AuAg (R-3m), started as CuPt type
functional: PBE
ΔEf: -0.05 eV atom⁻¹
expt.: Ag0.5Au0.5 (alloy, Fm-3m): formation enthalpy -0.95 kcal/mol, or -0.0412 eV/atom (solid solution)

Ba3GdInS6 (R-3c)
functional: PBE+U
ΔEf: -2.07 eV atom⁻¹

K₈SeO₃ (Pm3̄m, cubic)
functional: r²SCAN
calculated smallest direct gap: 1.769 eV

ZnS (P6₃/mmc, hexagonal)
functional: r2SCAN+D3(BJ)
energy per atom referenced to form 1 in space group P63mc: 307.2 meV per atom

Hf₃GeO₈ (P4̄3m, cubic), (111)-plane biaxial strain: -2%
functional: PBE
average volume per atom: 10.6 Å³ per atom

Pd2CoNi (P3m1)
functional: EAM (force field)
remark: without LO-TO splitting
highest-frequency Γ mode without LO–TO splitting: 277 cm^-1

MoNa₂O₃ (C2/m, monoclinic)
functional: rSCAN
calculated band gap: 0.00 eV

Ga₄Cu₄Gd₂Ho (C2/m, monoclinic)
functional: PBE+U
ΔEf: -0.43 eV atom⁻¹

orthorhombic tridymite (SiO₂) (C222₁, orthorhombic), [001], [010] shear strain component = +3.38%
functional: PBEsol
calculated smallest direct gap: 5.449 eV
expt.: unstrained SiO2 (P42/mnm): optical gap 8.75 eV (single crystal, 290 K, optical absorption threshold)

Zn₂Na (P6/mmm, hexagonal), at 4 GPa
functional: PBEsol
relative volume change: -8.812 %

CsLaTe2 (R-3m)
functional: HSE06@PBE
calculated band gap: 2.13 eV

AlAuSc (F4̄3m, cubic)
functional: PBE
average volume per atom: 21.2 Å³ per atom